Hf1 Nb1 Si2 (Pmmm, #47)
functional: MACE-MPA-0 (machine-learned potential)
mean atomic volume: 16.6 Å3/atom

F3 Li1 Nb1 (P6₃/mmc, #194)
functional: GGA-PBEsol
mean atomic volume: 17.4 Å3/atom

tetragonal PbTiO3 (P4mm)
functional: GGA-PBEsol
mean atomic volume: 12.6 Å3/atom
experimental value: volume 12.66 Å³/atom (90 K, diffraction)

Al1 Ga1 O6 Sc2 (R3, #146), (0001)-plane biaxial strain: -1.5%
functional: GGA-PBEsol
mean atomic volume: 10.1 Å3/atom

P1 W1 (P-6m2, #187)
functional: MACE-MPA-0 (machine-learned potential)
mean atomic volume: 14.4 Å3/atom
experimental value: P1 W1 (Pnma): volume 14.39 Å³/atom (diffraction)

FePdNi (Imm2)
functional: BLYP
mean atomic volume: 13.5 Å3/atom

14H-SiC (P3m1), -1.5% biaxial strain in the (10-10) plane
functional: GFN1-xTB (tight binding)
mean atomic volume: 11.0 Å3/atom
experimental value: unstrained SiC (P3m1): volume 10.35 Å³/atom (diffraction)

S3 Se7 Sn5 (Cm, #8)
functional: PBE+D3(BJ)
mean atomic volume: 24.7 Å3/atom

Pb1 Se2 Sn1 (R-3m, #166)
functional: PET-OMat-S (machine-learned potential)
mean atomic volume: 28.9 Å3/atom

face-centered cubic Au
functional: r²SCAN
mean atomic volume: 17.6 Å3/atom
experimental value: volume 16.88 Å³/atom (293 K, diffraction)

MgCd3O4 (P3m1)
functional: MACE-MPA-0 (machine-learned potential)
mean atomic volume: 15.8 Å3/atom

B1 Mn1 N2 (P-6m2, #187)
functional: rVV10
mean atomic volume: 12.7 Å3/atom

double perovskite Cs2AgInBr6 (Fm-3m), at 4.5 GPa
functional: GGA-PBEsol
mean atomic volume: 29.0 Å3/atom

Mg1 O10 Si4 Zn1 (Amm2, #38)
functional: rigid-ion Morse (force field)
remark: doubtful: it relaxed to a cell whose proportions differ from the given one's by over 8%
mean atomic volume: 10.0 Å3/atom

BaAl2TiO6 (R32), at 4.5 GPa
functional: GGA-PBE
mean atomic volume: 10.8 Å3/atom

In1 N8 Sc7 (P2/m, #10), (001)-plane biaxial strain: +3%
functional: GGA-PBE
mean atomic volume: 12.3 Å3/atom

La2AlAs3 (P-6m2)
functional: GGA-PBE
mean atomic volume: 26.7 Å3/atom

As1 Cl1 Mg1 Zn1 (P3m1, #156), at a pressure of 1.5 GPa
functional: r²SCAN
mean atomic volume: 22.8 Å3/atom

C2 Mg1 N4 Pb1 (C2/m, #12)
functional: GGA-PBE
mean atomic volume: 14.2 Å3/atom

HfWTi2O8 (Cmmm)
functional: r²SCAN
mean atomic volume: 11.2 Å3/atom

Al2 O6 Sr1 Zr1 (I-42m, #121)
functional: MACE-MPA-0 (machine-learned potential)
mean atomic volume: 10.5 Å3/atom

N4 Sn3 (P31c, #159)
functional: GGA-PBEsol
mean atomic volume: 16.9 Å3/atom

Hf1 O6 Pb1 Sr2 (Amm2, #38)
functional: SevenNet-0 (machine-learned potential)
mean atomic volume: 15.0 Å3/atom

stannite-type Cu₂HgSiTe₄, (001)-plane biaxial strain: -3.6%
functional: r²SCAN
mean atomic volume: 27.2 Å3/atom